Calculated properties

Mg-Zr-Ta compound Mg5ZrTa3 [C2, no. 5] by EAM (force field) (remark: doubtful: it relaxed to a cell whose proportions differ from the given one's by over 8%) → cell volume per atom 20.9 Å³ per atom
palladium germanide (Pd5Ge) [Cmme, no. 67] by vdW-DF3-opt1 → formation energy per atom -0.25 eV per atom
ordered MgSn0.5Si0.5N2 [I-42m, no. 121], +1% uniaxial strain along [001] by r2SCAN meta-GGA → calculated Eg^dir 2.364 eV
beryllium cadmium lead arsenide (BeCdPb2As4) [I-4, no. 82], -1.2% uniaxial strain along [110] by r2SCAN meta-GGA → cell volume per atom 26.4 Å³ per atom
zirconium niobium germanide (Zr2Nb2Ge3) [C2/m, no. 12], +0.75% biaxial strain in the (001) plane by r2SCAN meta-GGA → cell volume per atom 18.7 Å³ per atom
Cs-Na-Hg-Bi compound CsNaHgBi [R3m, no. 160] by PET-OMat-S (machine-learned potential) → second-order elastic constant C44 0.96 GPa, isotropic Poisson ratio (VRH) 0.315
lithium aluminum titanium selenide (LiAlTiSe4) [I-4, no. 82] by r2SCAN meta-GGA → formation energy per atom -1.16 eV per atom
Sn3ZrSSe7 [Cm, no. 8] by rVV10 → GH 15.48 GPa, VRH Young's modulus 39.82 GPa, isotropic Poisson ratio (VRH) 0.286
niobium boride (Nb5B6) [Cmmm, no. 65] by r2SCAN meta-GGA → lattice parameter a 3.154 Å, length of lattice vector b 22.79 Å, c lattice constant 3.304 Å, mass per unit volume 7.402 g/cc, mean nearest-neighbour (NN) spacing 2.098 Å, minimum first-shell coordination distance d_min of B 1.806 Å
BaCaNH [P63mc, no. 186] by DD-RSH-CAM → calculated Eg^dir 3.075 eV
C8H6I4 [P-1, no. 2], at 3 GPa by rVV10 (remark: without LO-TO splitting) → highest phonon wavenumber at q = 0 (without LO–TO splitting) 3103 cm⁻¹
CaLaRu4Ge4 [P4/mmm] by PET-OMat-S (machine-learned potential) → cell volume per atom 18.8 Å³ per atom
tantalum molybdenum nitride (TaMoN2) [Pmma, no. 51] by LAK → electronic density of states near the Fermi level (within about 0.2 eV) 0.451 states/eV per atom
SnGeTe3 [P-31m], -3% biaxial strain in the (0001) plane by rev-vdW-DF2 → electronic density of states near the Fermi level (within about 0.2 eV) 0.339 states/eV per atom, ΔE vs. the undeformed cell 11.51 meV per atom, avg. in-plane stress (+ = tension) -2.093 GPa
Rh-Co compound Rh3Co13 [Cmm2, no. 35] by r2SCAN meta-GGA (remark: doubtful: it includes the strain energy of another functional's geometry) → formation energy per atom 0.02 eV per atom
Ni-Hg-Au compound Ni10HgAu [C2/m, no. 12] by PBEsol+DMFT → largest paramagnetic-state d-shell local moment at long times 0.331 μB, maximum instantaneous local moment of a d shell 1.026 μB, quasiparticle mass renormalization 2.365
Cr-Mn-Al compound Cr2Mn3Al [P4/mmm, no. 123], at 2.5 GPa by rMS-RPBEl → electronic density of states near the Fermi level (within about 0.2 eV) 0.478 states/eV per atom
Al6Te2Se3S [P3m1, no. 156], -1% biaxial strain in the (0001) plane by PET-OMAD-S+D3(BJ) (machine-learned potential) → ΔE vs. the undeformed cell 1.697 meV per atom, avg. in-plane stress (+ = tension) -1.102 GPa
Ga2InPAs2 [P3m1, no. 156], -3% biaxial strain in the (0001) plane by HSE06 hybrid DFT → lattice parameter a 3.943 Å, c lattice constant 20.25 Å, mass per unit volume 5.298 g/cc, mean nearest-neighbour (NN) spacing 2.425 Å, minimum first-shell coordination distance d_min of As 2.430 Å, longest center-to-vertex distance in the As coordination polyhedron 2.620 Å
cadmium molybdenum fluoride (CdMoF6) [R-3, no. 148], +1.6% biaxial strain in the (0001) plane by GGA-PBEsol → net magnetic moment μ 0.25 μ_B/atom
NiTiO3 [R32], R32 order with 88% unlike pairs by vdW-DF2 (remark: not the ground state) → net magnetic moment μ 0.40 μ_B/atom; vs measured: NiTiO3 (R-3): saturation moment per atom 0.446 μB (in a saturating field, 1.5 K, pulsed-field magnetisation)
NbRu5Al4 [P4/mmm] by GGA-PBEsol → K0 223 GPa
Hf-In compound Hf3In2 [R-3m, no. 166], at 2 GPa by r2SCAN meta-GGA → lattice parameter a 4.917 Å, c lattice constant 15.21 Å, mass per unit volume 11.97 g/cc, mean nearest-neighbour (NN) spacing 2.945 Å, minimum first-shell coordination distance d_min of In 2.871 Å, longest center-to-vertex distance in the In coordination polyhedron 3.590 Å
Pd-Cu-Sn compound PdCuSn4 [P4/mmm, no. 123], +1.5% uniaxial strain along [001] by HSE06 hybrid DFT → cell volume per atom 22.6 Å³ per atom
ScBi2SeS3Cl [Cm, no. 8], +1.5% biaxial strain in the (001) plane by r2SCAN meta-GGA → ΔE vs. the undeformed cell 3.223 meV per atom, avg. in-plane stress (+ = tension) 1.429 GPa
CaH2S2 [P-3m1, no. 164] by r²SCAN+rVV10 → lattice parameter a 4.339 Å, c lattice constant 5.820 Å, mass per unit volume 1.858 g/cc, mean nearest-neighbour (NN) spacing 1.643 Å
mercury lead fluoride (HgPbF6) [P-3, no. 147] by GGA-PBEsol → mass per unit volume 5.504 g/cc, mean nearest-neighbour (NN) spacing 2.114 Å, lattice parameter a 5.993 Å, c lattice constant 15.18 Å, ⟨dNN⟩ (Hg site, 6-fold coordination) 2.176 Å
cesium lithium zirconium fluoride (CsLiZrF6) [P312, no. 149], +3% biaxial strain in the (0001) plane by GW (G0W0@r²SCAN) → calculated Eg^dir 10.77 eV
C9H6FeO8 [P-1, no. 2] by r²SCAN+D3(BJ) → lowest zone-center optical phonon frequency (negative if imaginary) 36.30 cm⁻¹
ordered Hg0.6Zn0.4S [I-4m2, no. 119] by MS-PBEl → direction-averaged hole mass mh (harmonic mean) 0.174 m₀
Co4Au5 [I4/mmm], spins ferromagnetic by GGA-PBEsol → cell volume per atom 14.4 Å³ per atom
lead iron niobium oxide (Pb2FeNbO6) [Fm-3m, no. 225] by MVS (remark: not the ground state) → maximum local spin moment 4.155 μB; vs measured: PbFe0.5Nb0.5O3 (alloy, rhombohedral perovskite, R3): ordered moment 2.55 μB (polycrystal, for Fe, 4.2 K, neutron diffraction)